Computed values

According to r2SCAN, MoCaNa2O4 in Pmn2_1 has a volume of 14.4 Å³ per atom.

According to r2SCAN, CoYGe in P4/nmm has a volume of 18.6 Å³ per atom.

According to r2SCAN+rVV10, NiBi2SiS6 in P2_1/c has a volume of 23.6 Å³ per atom.

At the HSE06+D3 level, RuPoBr6 in P-1 shows a volume of 28.6 Å³ per atom.

At the r2SCAN level, BaCaS2 in Fd-3m shows a volume of 27.9 Å³ per atom.

At the r2SCAN level, ordered Sn0.7Ge0.3 in P2_1 shows a volume of 31.3 Å³ per atom.

At the r2SCAN level, Au7Fe2Nb in P4/nmm shows a volume of 16.4 Å³ per atom.

According to r2SCAN, BaTi5Al3 in P4/mmm has a volume of 21.2 Å³ per atom.

According to r2SCAN+U, V2ZnCuO6 in P1 has a volume of 9.9 Å³ per atom.

At the r2SCAN+rVV10 level, Mg3Sb2As4 in Cm shows a volume of 23.2 Å³ per atom.

At the r2SCAN level, Ga3N2 in Pm shows a volume of 12.7 Å³ per atom.

At the r2SCAN level, high-pressure orthorhombic WO2 shows a volume of 10.9 Å³ per atom. As measured, WO2 (P21/c) has a volume of 11.09 Å³/atom (diffraction).

At the r2SCAN+U level, Tc2V3O10 in P4_2/mnm shows a volume of 10.3 Å³ per atom.

According to r2SCAN+rVV10, BiNi2 in Pmma has a volume of 19.3 Å³ per atom.

At the r2SCAN level, Mn2WB4 in Immm shows a volume of 8.5 Å³ per atom.

According to r2SCAN+rVV10, Sc2NiSe5 in C2/m has a volume of 23.5 Å³ per atom.

According to r2SCAN, V3SiC2 in P6_3/mmc has a volume of 10.4 Å³ per atom.

According to r2SCAN+rVV10, CaBa2TeO6 in Fm-3m has a volume of 14.7 Å³ per atom.

At the r2SCAN level, ordered In0.5Ga2.5N2 in Cmc2_1 shows a volume of 13.6 Å³ per atom.

According to r2SCAN, ZrSrO3 in Pnma has a volume of 13.9 Å³ per atom. In experiments on it, the volume is 13.79 Å³/atom (diffraction).

At the r2SCAN+rVV10 level, TiRhS3 in P1 shows a volume of 16.9 Å³ per atom.

At the r2SCAN level, Cu2SrBaS3 in C2/c shows a volume of 23.6 Å³ per atom.

According to r2SCAN, SnAl2MgO6 in P1 has a volume of 10.4 Å³ per atom.

At the r2SCAN level, ScTi2Mn in Pmmn shows a volume of 18.6 Å³ per atom.